Simulation summary

Task: estimate the PBEsol result for KCdSb (potassium cadmium antimonide) in P4/nmm (-1.5% uniaxial strain parallel to [110]).
Answer: volume per atom 30.9 Å^3/atom

Q: What does r2SCAN give for cubic NV?
A: The volume per atom is 8.7 Å^3/atom.
In experiments on it, the volume is 8.77 Å³/atom (diffraction).

Q: What does MACE-MPA-0 (machine-learned potential) give for the Hf-Ta compound Hf3Ta2 in P3m1?
A: The volume per atom is 20.7 Å^3/atom.

Task: estimate the PBE result for FeAl in Pm-3m (+1% uniaxial strain along [001]).
Answer: volume per atom 11.9 Å^3/atom
In the lab, unstrained FeAl (Pm-3m) shows a volume of 12.32 Å³/atom (diffraction).

Task: estimate the MACE-MPA-0 (machine-learned potential) result for the W-Cu compound WCu in R-3m.
Answer: volume per atom 14.3 Å^3/atom

Q: What does LDA give for LiZnN in P42/mmc?
A: The volume per atom is 9.4 Å^3/atom.
When LiZnN (F-43m) is measured, the volume is 9.67 Å³/atom (diffraction).

Task: estimate the r2SCAN result for LiBiWO6 in Imma.
Answer: volume per atom 15.8 Å^3/atom

Task: estimate the PBEsol result for Au3Cu5Sb8 in P-3m1 (+2% biaxial strain in the (0001) plane).
Answer: volume per atom 20.9 Å^3/atom